CN4Zr5 (R-3m, No. 166) by r²SCAN (remark: doubtful: it includes the strain energy of another functional's geometry) → formation enthalpy -1.82 eV atom⁻¹
AuCu3Sn4 (C2, No. 5) by PET-MAD-S 1.6 (machine-learned potential) → formation enthalpy -0.02 eV atom⁻¹
Dy4Ge2Ni9Si3 (R-3m, No. 166) by PBE → formation enthalpy -0.63 eV atom⁻¹
AuBiIn2 (F-43m, No. 216) by PBE → formation enthalpy 0.03 eV atom⁻¹
GeHf2S8Zr (R3m, No. 160) by PBEsol → formation enthalpy -0.97 eV atom⁻¹
NV (P63/mmc, No. 194), NiAs-type before relaxation by r²SCAN (remark: doubtful: it includes the strain energy of another functional's geometry) → formation enthalpy -1.24 eV atom⁻¹; vs lab value: NV (cubic, Fm-3m): formation enthalpy = -217 kJ/mol
O8Si2TiZr (I-4, No. 82) by PBEsol (remark: doubtful: it includes the strain energy of another functional's geometry) → formation enthalpy -2.98 eV atom⁻¹
NbNi4 (I4/m) by SevenNet-0 (machine-learned potential) → formation enthalpy -0.26 eV atom⁻¹
GeMg3O4 (Cmmm, No. 65) by MACE-MPA-0 (machine-learned potential) → formation enthalpy -2.22 eV atom⁻¹
Fe2Y (P63/mmc, No. 194), moments aligned ferromagnetically by r²SCAN (remark: doubtful) → formation enthalpy 0.03 eV atom⁻¹
Mg4S2SeTe (R3m) by PBE → formation enthalpy -1.20 eV atom⁻¹
MoN8Nb7 (Pmmm, No. 47) by vdW-DF-C09 → formation enthalpy -1.34 eV atom⁻¹
HfZr4O10 (I4/m) by PBE → formation enthalpy -3.43 eV atom⁻¹
PdNi2Si3 (P4mm) by PBE (remark: doubtful: it includes the strain energy of another functional's geometry) → formation enthalpy -0.40 eV atom⁻¹
TiW2MoS8 (Pmm2) by PBE (remark: doubtful: it includes the strain energy of another functional's geometry) → formation enthalpy -0.92 eV atom⁻¹
CuTi3 (Pm-3n, No. 223) by PET-OMat-S (machine-learned potential) → formation enthalpy -0.05 eV atom⁻¹
OSc2SeTe (Cm, No. 8) by PBE (remark: doubtful: it includes the strain energy of another functional's geometry) → formation enthalpy -1.96 eV atom⁻¹
Nb2S3Se (P3m1, No. 156) by PET-OMat-S (machine-learned potential) (remark: doubtful: it includes the strain energy of another functional's geometry) → formation enthalpy -0.95 eV atom⁻¹
MgCdGe2O4 (Pm) by PBE → formation enthalpy -1.39 eV atom⁻¹
NiPt5Si3 (Amm2, No. 38) by MACE-MPA-0 (machine-learned potential) → formation enthalpy -0.59 eV atom⁻¹
GeBiSbSe4 (I-4m2) by PBEsol → formation enthalpy -0.19 eV atom⁻¹
Ta3TiSi4 (Pm-3m) by PBE → formation enthalpy -0.16 eV atom⁻¹
Ga2La (P6/mmm, No. 191) by PBE → formation enthalpy -0.70 eV atom⁻¹; vs lab value: formation enthalpy = -207.6 kJ/mol (298 K, direct synthesis calorimetry)
AlGa2In3Sb6 (Cm, No. 8) by PBE → formation enthalpy -0.12 eV atom⁻¹
Ge2O8SiZr (Cmm2, No. 35) by r²SCAN → formation enthalpy -2.42 eV atom⁻¹
DyGa6Ni6 (P6/mmm, No. 191) by PBE → formation enthalpy -0.46 eV atom⁻¹
Bi2CoK4 (C2221, No. 20) by PBE → formation enthalpy -0.07 eV atom⁻¹
GaInSb2 (P3m1, No. 156) by LDA → formation enthalpy -0.10 eV atom⁻¹
TiCoAgAl (P4mm) by PBEsol → formation enthalpy -0.31 eV atom⁻¹
AlAs4In5P2 (Pm, No. 6) by PBEsol (remark: doubtful: it includes the strain energy of another functional's geometry) → formation enthalpy -0.23 eV atom⁻¹
Ca2GeHg3 (R-3m, No. 166) by PET-OMat-S (machine-learned potential) → formation enthalpy -0.30 eV atom⁻¹
AlGaInSb3 (P3m1, No. 156) by PBEsol+D3 → formation enthalpy -0.08 eV atom⁻¹